Computed values

OS5W2 (space group I4/mmm, tetragonal); DFT-r2SCAN; density ρ: 4.921 g/cc; mean nearest-neighbour distance: 2.177 Å; lattice constant a: 6.620 Å; unit-cell edge length c: 8.378 Å; avg. distance from O to its 2 NNs: 1.921 Å; avg. distance from S to its 2 NNs: 2.331 Å
C2TaZr (space group P4/mmm, tetragonal); DFT-PBE; density ρ: 10.22 g/cc; mean nearest-neighbour distance: 2.281 Å; avg. distance from Ta to its 6 NNs: 2.292 Å; avg. distance from Zr to its 6 NNs: 2.292 Å
C3NNb2Ta2 (space group Cmm2, orthorhombic); DFT-PBE; density ρ: 10.85 g/cc; mean nearest-neighbour distance: 2.252 Å; lattice constant a: 5.750 Å; b-axis lattice constant: 6.053 Å; unit-cell edge length c: 5.257 Å; avg. distance from N to its 6 NNs: 2.272 Å
GeN8Si5 (space group R-3m, rhombohedral); DFT-PBE; density ρ: 4.418 g/cc; mean nearest-neighbour distance: 1.828 Å; lattice constant a: 5.561 Å; unit-cell edge length c: 13.69 Å; avg. distance from Ge to its 4 NNs: 1.965 Å; avg. distance from Si to its 4 NNs: 1.856 Å
Li2S3 (space group Cmc21, orthorhombic); DFT-PBEsol; density ρ: 2.008 g/cc; mean nearest-neighbour distance: 2.262 Å; lattice constant a: 6.562 Å; b-axis lattice constant: 7.874 Å; unit-cell edge length c: 7.047 Å; avg. distance from Li to its 8 NNs: 2.830 Å
Cd3F2BrCl3 (space group Fmm2); DFT-PBE; density ρ: 3.568 g/cc; mean nearest-neighbour distance: 2.381 Å; lattice constant a: 8.561 Å; b-axis lattice constant: 11.25 Å; unit-cell edge length c: 10.86 Å; avg. distance from Br to its 3 NNs: 2.804 Å
Lu2SO2 (space group Ima2); DFT-r2SCAN; density ρ: 8.422 g/cc; mean nearest-neighbour distance: 2.297 Å; lattice constant a: 9.562 Å; b-axis lattice constant: 5.838 Å; unit-cell edge length c: 5.848 Å; avg. distance from S to its 4 NNs: 2.673 Å [lab value: Lu2SO2 (hexagonal, P-3m1): density = 9.02 g/cm³]
HfSb6Sr (space group P4/mmm, tetragonal); DFT-PBEsol; density ρ: 7.921 g/cc; mean nearest-neighbour distance: 3.184 Å; lattice constant a: 5.075 Å; unit-cell edge length c: 8.114 Å; avg. distance from Sb to its 8 NNs: 3.253 Å
InGaAl4P6 (space group P3m1); DFT-PBEsol; density ρ: 3.126 g/cc; mean nearest-neighbour distance: 2.374 Å; lattice constant a: 3.911 Å; unit-cell edge length c: 19.18 Å; avg. distance from Ga to its 4 NNs: 2.379 Å; avg. distance from In to its 4 NNs: 2.488 Å
Ba3In2O12SrTa2 (space group I4mm, tetragonal); DFT-PBE; density ρ: 7.227 g/cc; mean nearest-neighbour distance: 2.193 Å; lattice constant a: 5.878 Å; unit-cell edge length c: 17.07 Å; avg. distance from Ba to its 12 NNs: 2.979 Å; avg. distance from Sr to its 12 NNs: 2.966 Å
La2CoNi7Zn2 (space group P-6m2); DFT-PBEsol; density ρ: 8.532 g/cc; mean nearest-neighbour distance: 2.496 Å; lattice constant a: 5.039 Å; unit-cell edge length c: 7.773 Å; avg. distance from Ni to its 6 NNs: 2.439 Å; avg. distance from Co to its 6 NNs: 2.403 Å
AlAs4B3In4Sb4 (space group Imm2, orthorhombic); DFT-PBE; density ρ: 5.391 g/cc; mean nearest-neighbour distance: 2.379 Å; lattice constant a: 8.027 Å; b-axis lattice constant: 8.251 Å; unit-cell edge length c: 12.14 Å; avg. distance from Al to its 4 NNs: 2.568 Å
CuFeY3 (space group P63/m, hexagonal); DFT-PBEsol; density ρ: 5.827 g/cc; mean nearest-neighbour distance: 2.791 Å; lattice constant a: 7.564 Å; unit-cell edge length c: 4.442 Å; avg. distance from Cu to its 2 NNs: 2.221 Å; avg. distance from Fe to its 2 NNs: 2.964 Å
Zr2Ti2GaAl3 (space group P2/m); DFT-PBE; density ρ: 5.013 g/cc; mean nearest-neighbour distance: 2.912 Å; lattice constant a: 5.835 Å; b-axis lattice constant: 2.952 Å; unit-cell edge length c: 8.247 Å; angle β between the conventional lattice vectors a and c: 90.05 deg
InGa4As4P (space group I-4); DFT-PBEsol; density ρ: 5.208 g/cc; mean nearest-neighbour distance: 2.430 Å; lattice constant a: 9.002 Å; unit-cell edge length c: 5.700 Å; avg. distance from As to its 4 NNs: 2.492 Å; avg. distance from P to its 4 NNs: 2.378 Å
galena (PbS) (space group Fm-3m, cubic); rVV10; density ρ: 7.252 g/cc; mean nearest-neighbour distance: 3.014 Å; lattice constant a: 6.029 Å; avg. distance from S to its 4 NNs: 3.014 Å [lab value: density = 7500 kg/m³ (cubic, 299 K), a = 5.91 Å (rock-salt, 298 K)]
GeHf2O8Si (space group Cmmm, orthorhombic); DFT-PBEsol; density ρ: 7.718 g/cc; mean nearest-neighbour distance: 1.871 Å; lattice constant a: 6.414 Å; b-axis lattice constant: 6.555 Å; unit-cell edge length c: 5.994 Å; avg. distance from Hf to its 6 NNs: 2.053 Å
Hf3S3SeTe2 (space group P31m, trigonal); PBE+D3(BJ); density ρ: 7.244 g/cc; mean nearest-neighbour distance: 2.622 Å; lattice constant a: 6.431 Å; unit-cell edge length c: 6.181 Å; avg. distance from Se to its 3 NNs: 2.674 Å; avg. distance from Te to its 3 NNs: 2.878 Å
Lu3O6Y (space group R3, rhombohedral); DFT-PBEsol; density ρ: 8.651 g/cc; mean nearest-neighbour distance: 2.178 Å; lattice constant a: 5.647 Å; unit-cell edge length c: 14.80 Å; avg. distance from Y to its 6 NNs: 2.278 Å; avg. distance from Lu to its 6 NNs: 2.232 Å
AgGa6Hf4Zn (space group C2/m, monoclinic); DFT-PBEsol; density ρ: 10.86 g/cc; mean nearest-neighbour distance: 2.724 Å; lattice constant a: 8.925 Å; b-axis lattice constant: 5.239 Å; unit-cell edge length c: 9.075 Å; angle β between the conventional lattice vectors a and c: 109.8 deg
C2HfZr (space group P4/mmm, tetragonal); DFT-PBEsol; density ρ: 9.777 g/cc; mean nearest-neighbour distance: 2.319 Å; avg. distance from Zr to its 6 NNs: 2.319 Å; avg. distance from Hf to its 6 NNs: 2.319 Å
H6PbSnZr2 (space group Amm2, orthorhombic); DFT-PBE; density ρ: 6.855 g/cc; mean nearest-neighbour distance: 1.982 Å; lattice constant a: 5.776 Å; b-axis lattice constant: 3.774 Å; unit-cell edge length c: 11.43 Å; avg. distance from Sn to its 2 NNs: 1.952 Å
L10 AgAu; DFT-PBE; density ρ: 14.22 g/cc; avg. distance from Ag to its 12 NNs: 2.931 Å; avg. distance from Au to its 12 NNs: 2.931 Å
Se5Te (space group C2, monoclinic); DFT-PBE; density ρ: 4.910 g/cc; mean nearest-neighbour distance: 2.454 Å; lattice constant a: 12.95 Å; b-axis lattice constant: 4.332 Å; angle β between the conventional lattice vectors a and c: 126.5 deg; avg. distance from Te to its 2 NNs: 2.629 Å
Ca2GeSn3O6 (space group Cm); DFT-PBEsol; density ρ: 4.825 g/cc; mean nearest-neighbour distance: 2.110 Å; lattice constant a: 10.65 Å; b-axis lattice constant: 5.411 Å; unit-cell edge length c: 7.426 Å; angle β between the conventional lattice vectors a and c: 103.4 deg
Ge5N8Si (space group R-3m, rhombohedral); DFT-PBE; density ρ: 6.011 g/cc; mean nearest-neighbour distance: 1.925 Å; lattice constant a: 5.818 Å; unit-cell edge length c: 14.23 Å; avg. distance from Ge to its 4 NNs: 1.962 Å; avg. distance from Si to its 4 NNs: 1.933 Å
CdP2 (space group I4122, tetragonal); DFT-PBEsol; density ρ: 4.459 g/cc; mean nearest-neighbour distance: 2.337 Å; lattice constant a: 7.659 Å; unit-cell edge length c: 4.427 Å; avg. distance from P to its 4 NNs: 2.402 Å [lab value: a = 7.683, c = 4.46 Å (X-ray diffraction); CdP2 (α, Pna21): density = 4.19 g/cm³ (single crystal, directly measured density)]
HfO16Zr7 (space group P1, triclinic); DFT-PBEsol; density ρ: 6.391 g/cc; mean nearest-neighbour distance: 2.099 Å; lattice constant a: 5.187 Å; b-axis lattice constant: 5.290 Å; unit-cell edge length c: 10.16 Å; avg. distance from Hf to its 7 NNs: 2.134 Å
Mo2NbTe8W (space group Pm, monoclinic); PBE+D3(BJ); density ρ: 8.427 g/cc; mean nearest-neighbour distance: 2.744 Å; lattice constant a: 6.387 Å; b-axis lattice constant: 3.496 Å; unit-cell edge length c: 13.18 Å; angle β between the conventional lattice vectors a and c: 94.22 deg
Fe3Ni (space group Fm-3m); DFT-PBEsol; density ρ: 8.464 g/cc; mean nearest-neighbour distance: 2.434 Å; lattice constant a: 5.620 Å; avg. distance from Fe to its 8 NNs: 2.434 Å; avg. distance from Ni to its 8 NNs: 2.434 Å
Al3InP2Sb2 (space group Pmm2, orthorhombic); DFT-PBE; density ρ: 3.923 g/cc; mean nearest-neighbour distance: 2.518 Å; lattice constant a: 4.229 Å; b-axis lattice constant: 8.396 Å; unit-cell edge length c: 5.976 Å; avg. distance from P to its 4 NNs: 2.494 Å
Ba4HfZrPb2O12 (space group I4/mmm); DFT-PBEsol; density ρ: 7.843 g/cc; mean nearest-neighbour distance: 2.265 Å; lattice constant a: 5.983 Å; unit-cell edge length c: 16.86 Å; avg. distance from Zr to its 6 NNs: 2.104 Å; avg. distance from Hf to its 6 NNs: 2.084 Å